Computed values

Compound & Symmetry & System & measured & Theory & Remark & Result \\
\hline
Sr₄Ag & I4/m, No. 87 & - & - & PET-OMat-S (machine-learned potential) & - & bulk modulus B_0 15 GPa \\
Pd₂In₃ & P3̄m1, No. 164 & Ag replacing Pd, 1 in 12 & - & PBEsol & - & energy of substitution 1.13 eV \\
Nb₈FeCo₇Si₈ & P4̄m2, No. 115 & far pair & - & r²SCAN & - & minimum Fe–Fe separation 5.608 Å \\
NiSeS & P2₁3, No. 198 & - & - & r²SCAN+rVV10 & - & near-Fermi-level density of states (DOS, window half-width ≈ 0.4 eV) 0.688 states/eV per atom \\
Ge₅S₂Se₂Te & Cm, No. 8 & neutral antisite Te on the Se sublattice (site 2 of 2), 30-atom cell, from the pure elements & - & HSE06 & doubtful: it includes the strain energy of another functional's geometry & formation energy 0.48 eV \\
TaNbCo₅Ni & P4/mmm, No. 123 & neutral vacant Co site (next to 8 Co and 4 Nb), 32-atom cell & - & r²SCAN & - & average outward displacement of the defect's nearest neighbors -0.001 Å; largest displacement magnitude among host-lattice atoms 0.013 Å \\
Ti3Sn & Cmcm & (110) surface, 15.0 Å film & - & r²SCAN & - & near-Fermi-level density of states (DOS, window half-width ≈ 0.2 eV) 1.093 states/eV per atom \\
(001) Au₂Al surface & I4₁/amd, No. 141 & 11.4 Å film & - & v2-sregTM & - & near-Fermi-level density of states (DOS, window half-width ≈ 0.2 eV) 0.284 states/eV per atom \\
CaPtIn₆ & P4/mmm, No. 123 & - & - & PBEsol & - & V/N 24.9 Å³ per atom \\
(101) scheelite-type lutetium orthovanadate surface & I4₁/a, No. 88 & 9.0 Å film & bulk LuVO4 (I41/amd): band gap 3.76 eV (optical absorption) & HSE12s & - & calculated E_g (direct) 5.017 eV \\
(001) Ti₆AuGa₅ surface & Immm, No. 71 & 17.7 Å film & - & r²SCAN & - & near-Fermi-level density of states (DOS, window half-width ≈ 0.2 eV) 0.848 states/eV per atom \\
Ra2CaSeO6 & Fm-3m & - & - & PET-MAD-S 1.6 (machine-learned potential) & - & V/N 14.3 Å³ per atom \\
A15 tungsten & - & substitutional Zr (12-fold site), 1 in 32 & - & r²SCAN & - & cell parameter a 5.070 Å; doped-site bond distance d_avg, averaged over the 12 nearest neighbours 2.882 Å; relative change in volume per atom 0.949 % \\
RbClF & I4/mmm, No. 139 & - & - & LDA & doubtful: it includes the strain energy of another functional's geometry & heat of formation -2.01 eV atom⁻¹ \\
dicobalt boride & I4/mcm, No. 140 & - & saturation moment per atom 0.5222 μB (single crystal, easy-axis spontaneous magnetization from Arrott-Belov plots) & vdW-DF2 & - & magnetic moment per atom 0.63 μB per atom \\
ZnW8N9 & Cc & middle pair & - & r²SCAN & doubtful: the average over energy may be far from the value at the Fermi level itself, and can even change the other way & near-Fermi-level density of states (DOS, window half-width ≈ 0.4 eV) 0.385 states/eV per atom \\
AuAlS2 & Ibam & Si substituting for Al, 1 in 8 & - & LDA & doubtful: it includes the strain energy of another functional's geometry & energy of substitution 2.61 eV \\
CoAgCu & C2/m, No. 12 & neutral vacant Co site, 36-atom cell & - & HISS & - & near-Fermi-level density of states (DOS, window half-width ≈ 0.4 eV) 0.221 states/eV per atom; spin polarisation near the Fermi level -8.95 %; total spin magnetic moment of the cell 21.74 μB; maximum local spin moment 2.041 μB \\
(101̄1) Li₂BaCd₂Ge₂ surface & R3̄m, No. 166 & 11.7 Å film & - & r²SCAN & - & work function 3.41 eV \\
(110) Ti₂RuAu surface & P4/mmm, No. 123 & 10.7 Å film & - & PBEsol & - & work function 4.40 eV \\
AgAu₅In₄Sb₄ & P1̄, No. 2 & - & - & PBEsol & doubtful: a label or description may not fit the structure that was computed & enthalpy of mixing ΔH_mix from the C2/m end members Au₃In₂Sb₂ and Ag₃In₂Sb₂ -1.422 meV atom⁻¹ \\
(110) Fe₅CoNi₄ surface & P4/mmm, No. 123 & 3.5 Å film & - & r²SCAN & - & surface energy γ 2.48 J/m2 \\
anticotunnite lithium oxide & - & As replacing O, 1 in 16 & - & PBEsol & - & total spin magnetic moment of the cell 1 μB; maximum local spin moment 0.319 μB \\
Zr₂TaSi₂ & P4/mbm, No. 127 & - & - & r²SCAN & - & V/N 17.6 Å³ per atom \\
Ag5Al7 & P2/m & neutral Ag vacancy (next to 6 Ag and 6 Al), 24-atom cell & - & LDA & - & near-Fermi-level density of states (DOS, window half-width ≈ 0.4 eV) 0.355 states/eV per atom \\
In₅AlP₃Sb₃ & Cm, No. 8 & - & - & HISS & - & calculated largest gap near E_F 0.933 eV; calculated HOMO-LUMO gap 0.933 eV \\
PdCd & P4/mmm & (110) surface, 8.5 Å film & - & r²SCAN & - & work function 4.23 eV \\
calcium selenate & Cmce, No. 64 & N replacing O (site 1 of 3), 1 in 16 & - & r²SCAN+rVV10 & - & total spin magnetic moment of the cell 1 μB; maximum local spin moment 0.626 μB \\
MgCd4Te5 & R3m & - & - & MACE-MPA-0+D3(BJ) (machine-learned potential) & without LO-TO splitting & maximum zone-center phonon frequency (no LO-TO splitting) 251 cm⁻¹ \\
V₇Co & I4/mmm, No. 139 & - & - & r²SCAN & - & near-Fermi-level density of states (DOS, window half-width ≈ 0.2 eV) 0.866 states/eV per atom \\
Si₂CN₄ & Aea2, No. 41 & Rh replacing Si, 12.5% Rh & - & r²SCAN+D3(BJ)-ATM & - & total spin magnetic moment of the cell 1 μB; maximum local spin moment 0.348 μB \\
MnNi₂Al₃ & - & (110) thin film, about 8 Å thick & - & PBEsol+DMFT & - & largest persistent d-electron local moment in the paramagnet 2.944 μB; largest equal-time local magnetic moment of any d shell 3.217 μB \\